Simulation summary

Q: What does r2SCAN give for orthorhombic Co₃Pt₅ [Cmmm, No. 65] (in the ferromagnetic phase)?
A: The volume is 14.0 Å³ per atom.

Q: What does AM05 give for cubic YGaH₆ [Fm3̄m, No. 225]?
A: The volume is 14.5 Å³ per atom.

Q: What does MS-PBEl give for orthorhombic Hf₂Zr₄RuSn₂ [Amm2, No. 38]?
A: The volume is 21.4 Å³ per atom.

Task: estimate the r2SCAN+D3(BJ) result for orthorhombic Ti₂H₃Br₃ [Amm2, No. 38].
Answer: volume 21.6 Å³ per atom

Task: estimate the SevenNet-l3i5 (machine-learned potential) result for SrMnZn3 [Pm-3m] (remark: not the ground state).
Answer: volume 21.8 Å³ per atom

Task: estimate the PBEsol result for trigonal Ru₃RhCo₆ [P3m1, No. 156] (uniaxial strain ε = +3% along [11̄00]).
Answer: volume 11.9 Å³ per atom

Task: estimate the MACE-MPA-0 (machine-learned potential) result for tetragonal Sr₂Ag₂MnO₂Se₂ [I4/mmm, No. 139].
Answer: volume 19.5 Å³ per atom

Q: What does LDA give for tetragonal I [I4/mmm, No. 139] (at 4 gigapascals)?
A: The volume is 30.6 Å³ per atom.
Experiment gives I (Cmce) at ambient pressure a volume of 41.15 Å³/atom (100 K, diffraction).